Simulation summary

formula  symmetry  case  expt.  functional  remark  result
Hg5S2Se2Te  C222  -  -  Stillinger-Weber (force field)  -  shear modulus (Hill average) 19.31 GPa; Young's modulus (Hill average) 51.89 GPa; highest zone-centre vibration of the computed cell 338.2 cm⁻¹; energy relative to the Imm2 order with 29% unlike pairs 0.769 meV/atom; Poisson's ratio (Hill average) 0.344; longitudinal speed of sound in a polycrystal 3.172 km/s
SiMoN₂  R3̄m, No. 166  -  -  MACE-MPA-0 (machine-learned potential)  -  bulk modulus 305 GPa
Cs₆OCl₄  R3̄c, No. 167  +0.8% [112̄0] uniaxial strain  unstrained Cs6OCl4 (R-3c): volume = 38.18 Å³/atom (diffraction)  PET-OMAD-S (machine-learned potential)  -  volume 37.4 Å³ per atom
NiNbMo₂  Fm3̄m, No. 225  in the TiNbMo₂ lattice  -  DFT (PBE)  -  bulk modulus 152 GPa
A15 V₃Co  -  +0.8% isotropic strain within the (001) plane  -  DFT (PBEsol)  -  density 7.131 g/cm³; mean distance to the nearest neighbour 2.374 Å; shortest distance from V to its first shell of neighbours 2.291 Å; longest distance from V to its first shell of neighbours 2.836 Å; strain normal to the (001) plane -0.443 %
TiSi2O6  C222  -  -  DFT (PBE)  -  lattice constant a 5.179 Å; lattice constant b 9.493 Å; lattice constant c 5.855 Å; density 2.308 g/cm³; mean distance to the nearest neighbour 1.650 Å; shortest distance from Ti to its first shell of neighbours 1.814 Å
thallium bismuth diselenide  R3̄m, No. 166  -1% isotropic strain within the (0001) plane  unstrained TlBiSe2 (rhombohedral, R-3m): a = 4.24, c = 22.33 Å  DFT (PBEsol)  -  lattice constant a 4.195 Å; lattice constant c 22.33 Å; density 8.362 g/cm³; mean distance to the nearest neighbour 2.999 Å; shortest distance from Se to its first shell of neighbours 2.940 Å; longest distance from Se to its first shell of neighbours 3.176 Å
HfCoB  P6̄2m, No. 189  -  -  DFT (PBE)  doubtful: it includes the strain energy of another functional's geometry  formation energy -0.66 eV per atom
SnGe₇Se₅Te₃  Pm, No. 6  +1.5% isotropic strain within the (001) plane  -  rev-vdW-DF2  -  theoretical band gap 0.60 eV
PbCdSeTe  R3m  on the lattice of HgCdSeTe  -  DFT (LDA)  -  density of states within about 0.2 eV of the Fermi level 0.103 states/eV per atom
tin monocarbide  P6₃mc, No. 186  -  -  DFT (PBEsol)  -  volume 15.9 Å³ per atom
TiPtSe₄  P2/m, No. 10  pressure: 8 GPa  -  DFT (LDA)  doubtful  density of states within about 0.2 eV of the Fermi level 0.298 states/eV per atom